## HfGeO4 (Pc)
MACE-MPA-0 (machine-learned potential) results
remark: without LO-TO splitting
highest Γ-point phonon frequency: 740 cm^-1

## B1 ScN
GGA-PBEsol results
remark: without LO-TO splitting
highest Γ-point phonon frequency: 305 cm^-1
experiment: ScN (Fm-3m): highest zone-centre phonon = 340.7 cm⁻¹ (film, spectroscopic ellipsometry)